Al₂Ga₂N₇Sc₃ [R3m, rhombohedral], +1.2% uniaxial deformation along [112̄0] by HSE -> strain averaged over the two transverse directions -0.253 %
ordered YSc₀.₅Ga₀.₅N₂ [C2, monoclinic] by HSE -> formation enthalpy -1.38 eV atom⁻¹
CdLi₄N₂ [C2/m, monoclinic], (0001)-plane biaxial strain: +2.4%, cell clamped out of plane by MACE-MPA-0 (machine-learned potential) -> E(ε) − E(0) 5.001 meV/atom, half-trace of the in-plane stress tensor (compression negative) 2.781 GPa
Ru2FeAl [Fm-3m], -0.8% biaxial strain in the (110) plane by HSE (remark: not the ground state) -> theoretical bandgap 0.00 eV
PuO [R-3m], +0.8% uniaxial strain along [1-100] by MACE-MPA-0 (machine-learned potential) (remark: doubtful) -> E(ε) − E(0) 0.462 meV/atom, stress along the uniaxial loading direction (positive for tension) 1.224 GPa
Mg2PbZnTe4 [Pm], on the lattice of Mg2HgZnTe4 by GGA-PBEsol -> theoretical bandgap 0.29 eV
CNTi₂ [P3m1, trigonal] by GFN1-xTB (tight binding) -> volume per atom 9.6 Å3/atom
Bi-IV [Cmce], -2% uniaxial strain along [010] by GGA-PBEsol -> first-shell Bi bond distance (max.) 3.735 Å, strain averaged over the two transverse directions 0.738 %
ordered NiMo₀.₇₅W₀.₂₅O₄ [C2, monoclinic] by HSE -> net magnetic moment μ 0.33 Bohr magnetons per atom
AsCo₂InP [Fmm2, orthorhombic] by AM05 -> density of states within about 0.2 eV of the Fermi energy 0.661 states/eV per atom
CH3Cl3Sn [Pnma], at 6 GPa by LDA -> hole conductivity effective mass (directional harmonic mean) 1.306 m0
GeMg₂Te₄ [I4̄2m, tetragonal] by GGA-PBEsol (remark: doubtful) -> average high-frequency dielectric constant 7.675, n_∞ (orientational average) 2.770
Cu₂Si₂U [P4/nmm, tetragonal] by GGA-PBEsol -> volume per atom 15.2 Å3/atom; vs measured: Cu2Si2U (I4/mmm): volume 15.75 Å³/atom (diffraction)
Al₃AuIn₂Se₈ [P4̄, tetragonal], constrained to the AgAl₃In₂Se₈ lattice by HLE16 -> strong-absorption edge at α = 10 × 10⁴ cm⁻¹ 2.921 eV, reflectance R at λ = 589 nm 19.93 %, index of refraction at 589 nm 2.605, extinction coefficient at 589 nm 0.133, index of refraction at 193 nm 2.337, extinction coefficient at 193 nm 1.420
rock salt SeSn [Fm3̄m, cubic], biaxial ε_∥ = +1.5%, (111) plane by revM06 -> volume per atom 27.7 Å3/atom; vs measured: unstrained SeSn (Fm-3m): volume 27.27 Å³/atom (diffraction)
ordered RbMg₀.₅Hg₀.₅F₃ [Fm3̄m, cubic] by GGA-PBEsol -> unit cell dimension a 8.571 Å, theoretical density 5.379 g/cc, mean nearest-neighbour (NN) spacing 2.232 Å
C₆HCl₂N₃O₆ [C2, monoclinic] by PBE0 -> theoretical minimum direct band gap 4.758 eV
C₃SiTaV [P3m1, trigonal] by SCAN -> density of states within about 0.2 eV of the Fermi energy 0.428 states/eV per atom
B₃Mn₅ [I4/mcm, tetragonal] by GGA-PBEsol -> minimum optical phonon frequency ω_min at the Γ point (imaginary modes negative) 164.5 cm⁻¹
CCsN [Cc, monoclinic], P = 0.5 GPa by DD-r2SCANH -> theoretical bandgap 9.23 eV
Ag₂Bi₄Mg₂Sr₃ [P3̄m1, trigonal] by PET-OMat-S (machine-learned potential) -> volume per atom 32.0 Å3/atom
C₄Cl₆ [C2/m, monoclinic] by HSE06+D3 -> theoretical bandgap 5.84 eV
ordered Hg₀.₂Zn₀.₈S₀.₄Se₀.₆ [R3m, rhombohedral], biaxial ε_∥ = -1.6%, (101̄0) plane by GGA-PBEsol -> theoretical bandgap 0.75 eV
Al₃Co₄W [I4/mmm, tetragonal] by GGA-PBEsol -> minimum optical phonon frequency ω_min at the Γ point (imaginary modes negative) 166.8 cm⁻¹